Calculated properties

hexagonal MoZrN2 in P-6m2 by PBEsol (remark: doubtful) => mean Fermi velocity 2.680 10⁵ m/s
hcp Mg, +3% biaxial (0001) strain at constant perpendicular cell length by LDA => mean Fermi velocity 10.31 10⁵ m/s, mean in-plane stress, positive in tension 2.546 GPa
L10 TiRh, -3% uniaxial strain parallel to [001] by r2SCAN => mean Fermi velocity 3.438 10⁵ m/s, uniaxial stress, positive in tension -2.764 GPa
hexagonal CoGe in P6_3/mmc by MS2 (remark: doubtful) => mean Fermi velocity 5.282 10⁵ m/s
hexagonal ordered Ta0.5Nb0.5C in P-6m2 by PBEsol (remark: doubtful) => mean Fermi velocity 4.401 10⁵ m/s
cubic TaMo in Fd-3m by PBEsol (remark: doubtful) => mean Fermi velocity 6.945 10⁵ m/s
trigonal Te2Se in P-3m1 by r2SCAN => mean Fermi velocity 6.157 10⁵ m/s
RuSi in Fm-3m by PBEsol (remark: doubtful) => mean Fermi velocity 3.587 10⁵ m/s
trigonal Nb2C in P-3m1 by AM05 (remark: doubtful) => mean Fermi velocity 2.776 10⁵ m/s
hexagonal AuBi in P6_3/mmc by r2SCAN+SOC (remark: doubtful) => mean Fermi velocity 6.932 10⁵ m/s
tetragonal CuSnBi in I4mm by N12-SX (remark: doubtful) => mean Fermi velocity 10.71 10⁵ m/s
cubic Ti3Sn in Pm-3m, -1.2% biaxial strain parallel to (110) by PBEsol (remark: doubtful) => mean Fermi velocity 1.931 10⁵ m/s
tetragonal Ca2Rh in I4/mmm by HSE06 (remark: doubtful) => mean Fermi velocity 8.410 10⁵ m/s
cubic FeIrCuZn in F-43m by v2-sregTM => mean Fermi velocity 3.343 10⁵ m/s, spin polarisation near the Fermi level -53.63 %, largest spin moment on one atom 2.872 μB
tetragonal MgSc2Fe in P4/mmm, +2% biaxial strain parallel to (001) by AM05 (remark: doubtful) => mean Fermi velocity 3.090 10⁵ m/s, energy relative to the unstrained cell 6.518 meV/atom
tetragonal WCo2Ni in P4/mmm by LDA => mean Fermi velocity 2.486 10⁵ m/s
cubic AgW3 in Fm-3m by PBEsol (remark: doubtful) => mean Fermi velocity 2.402 10⁵ m/s
tetragonal ZnTaNi2 in P4/mmm by mBEEF (remark: doubtful) => mean Fermi velocity 4.197 10⁵ m/s
tetragonal Pd3Mg in I4/mmm by WC => mean Fermi velocity 2.736 10⁵ m/s
L10 AuCu in P4/mmm, +1.6% uniaxial strain parallel to [110] by HSE06 (remark: doubtful) => mean Fermi velocity 11.50 10⁵ m/s
cubic NbN in Fm-3m by LAK => mean Fermi velocity 8.649 10⁵ m/s
AuCu3-type YTl3 in Pm-3m by PBEsol => mean Fermi velocity 7.340 10⁵ m/s
IrO2 in R-3m by HSE06+D3(BJ) => mean Fermi velocity 3.743 10⁵ m/s
Cu3Au-type TiPt3, -0.5% uniaxial strain parallel to [001] by LDA => mean Fermi velocity 2.346 10⁵ m/s
hexagonal InBi in P-6m2, -1% uniaxial strain parallel to [0001] by rev-vdW-DF2 => mean Fermi velocity 9.297 10⁵ m/s
cubic VPt3 in Pm-3m, external pressure of 3 GPa by PBEsol (remark: doubtful) => mean Fermi velocity 2.530 10⁵ m/s
Np in P4/nmm by PBEsol+SOC (remark: doubtful) => mean Fermi velocity 1.671 10⁵ m/s
L12 VPd3, +1% biaxial (001) strain at constant perpendicular cell length by AM05 (remark: doubtful) => mean Fermi velocity 2.072 10⁵ m/s
L12 Ni3Sn in Pm-3m, -1% biaxial strain parallel to (001) by OFR2 => mean Fermi velocity 1.514 10⁵ m/s, energy relative to the unstrained cell 2.106 meV/atom, mean in-plane stress, positive in tension -2.953 GPa
delta-TiH2 in Fm-3m, +2% uniaxial strain along [110] by LAK (remark: doubtful) => mean Fermi velocity 2.539 10⁵ m/s
Cu3Au-type Mn3Ge, +1.6% biaxial strain parallel to (111) by r2SCAN => mean Fermi velocity 3.046 10⁵ m/s, largest spin moment on one atom 3.242 μB, energy relative to the unstrained cell 5.915 meV/atom, mean in-plane stress, positive in tension 4.063 GPa; vs experiment: unstrained Mn3Ge (Pm-3m): ordered moment 0.87 μB (powder, for Mn, saturation magnetisation per Mn)
monoclinic AuAg in P2_1/m, keeping the AuIn lattice by PBEsol (remark: doubtful) => mean Fermi velocity 10.03 10⁵ m/s